{"formula": "Mg2Zn2SeTe3", "sg": "Cm, monoclinic", "case": "on the lattice of Mg2Zn2STe3", "xc": "r²SCAN", "mean distance to the nearest neighbour [Å]": 2.572, "mean distance from the Se site to its 4 nearest neighbours [Å]": 2.536}
{"formula": "Pb2GeO4", "sg": "P1, triclinic", "xc": "r²SCAN+rVV10", "density [g/cm³]": 8.118, "mean distance to the nearest neighbour [Å]": 1.985, "lattice constant a [Å]": 4.927, "lattice constant b [Å]": 5.608, "lattice constant c [Å]": 8.215, "mean distance from the Ge site to its first shell of neighbours [Å]": 1.898}
{"formula": "PdAgO2", "sg": "Pmmm, orthorhombic", "case": "+2% biaxial strain in the (001) plane", "xc": "rev-vdW-DF2", "volume [Å³/atom]": 14}
{"formula": "Sc2O2S", "sg": "P-3m1, trigonal", "case": "-4.5% uniaxial strain along [0001]", "xc": "LAK", "energy relative to the unstrained cell [meV/atom]": 18.19, "uniaxial stress, positive in tension [GPa]": -9.285}
{"formula": "HgZn4Te4S", "sg": "I-4, tetragonal", "xc": "r²SCAN", "electron effective mass [m_e]": 0.10}
{"formula": "L10 NiPd", "xc": "TM", "density of states within about 0.2 eV of the Fermi level [states/eV per atom]": 1.394, "mean Fermi velocity [10⁵ m/s]": 3.000, "spin polarisation near the Fermi level [%]": -76.88, "largest spin moment on one atom [μB]": 0.806}
{"formula": "FeBi2", "sg": "Pnnm, orthorhombic", "xc": "r²SCAN", "formation energy [eV/atom]": 0.3}
{"formula": "Al5N2P3", "sg": "R3m, rhombohedral", "xc": "PET-OMAD-S (machine-learned potential)", "remark": "without LO-TO splitting", "highest zone-center phonon [cm-1]": 681}
{"formula": "BSiPN4", "sg": "R3, rhombohedral", "xc": "PET-MAD-S 1.6+D3(BJ) (machine-learned potential)", "remark": "without LO-TO splitting", "highest zone-center phonon [cm-1]": 1397}
{"formula": "W3TiC4", "sg": "Cmmm, orthorhombic", "xc": "HSE", "calculated band gap [eV]": 0.0}
{"formula": "LaAuAs", "sg": "P6_3/mmc, hexagonal", "xc": "HISS", "density of states within about 0.2 eV of the Fermi level [states/eV per atom]": 0.535, "shear modulus (Hill average) [GPa]": 52.04, "Young's modulus (Hill average) [GPa]": 131.8, "elastic constant C11 [GPa]": 190.0, "elastic constant C12 [GPa]": 82.55, "elastic constant C13 [GPa]": 52.05}
{"formula": "wurtzite CdS", "sg": "P6_3mc, hexagonal", "case": "+1% uniaxial strain along [0001]", "xc": "r²SCAN", "remark": "without LO-TO splitting", "highest zone-center phonon [cm-1]": 294, "lab value": "CdS (F-43m): highest zone-centre phonon = 246 cm⁻¹ (film, 4.1 nm, 100 K, in situ resonant Raman)"}
{"formula": "MgHg4Se4Te", "sg": "I-4m2, tetragonal", "xc": "r²SCAN", "volume [Å³/atom]": 30}
{"formula": "Cu2GeS3", "sg": "Imm2, orthorhombic", "case": "+1.2% uniaxial strain along [001]", "xc": "HSE", "remark": "doubtful", "calculated band gap [eV]": 0.8, "lab value": "unstrained Cu2GeS3 (Cc): band gap = 1.59 eV (exciton photoluminescence)"}
{"formula": "AgInSnSe4", "sg": "I-4, tetragonal", "xc": "SCAN+rVV10", "formation energy [eV/atom]": -0.4}
{"formula": "LuMoO4Br", "sg": "P-1, triclinic", "case": "+1.6% uniaxial strain along [001]", "xc": "HSE06+BSE", "remark": "doubtful", "binding energy of the lowest direct exciton [eV]": 0.665, "refractive index at 589 nm with excitons": 2.101}
{"formula": "LaBiO2Se", "sg": "I4mm, tetragonal", "xc": "SCAN+rVV10", "formation energy [eV/atom]": -2.2}
{"formula": "PbSn4O9", "sg": "C2, monoclinic", "xc": "LDA", "remark": "doubtful: it includes the strain energy of another functional's geometry", "formation energy [eV/atom]": -1.8}
{"formula": "TiRuGa", "sg": "Imma", "case": "on the lattice of ScRuGa", "xc": "LDA", "density of states within about 0.2 eV of the Fermi level [states/eV per atom]": 1.212}
{"formula": "W5Mo", "sg": "P4/mmm, tetragonal", "case": "on the lattice of Nb5Mo", "xc": "r²SCAN+SOC", "calculated band gap [eV]": 0.0}
{"formula": "CuAg", "sg": "P4/nmm, tetragonal", "xc": "LDA", "volume [Å³/atom]": 14}
{"formula": "PbSbTe3", "sg": "P21/m", "xc": "LDA", "volume [Å³/atom]": 31}
{"formula": "Ta2RuNiSn2", "sg": "I-42d, tetragonal", "xc": "MACE-MPA-0 (machine-learned potential)", "shear modulus (Hill average) [GPa]": 56.47, "Young's modulus (Hill average) [GPa]": 153.7, "elastic constant C11 [GPa]": 275.9, "elastic constant C12 [GPa]": 145.3, "elastic constant C13 [GPa]": 136.2, "elastic constant C33 [GPa]": 272.4}
{"formula": "HfNbN2", "sg": "P-3m1, trigonal", "xc": "SevenNet-0 (machine-learned potential)", "volume [Å³/atom]": 11}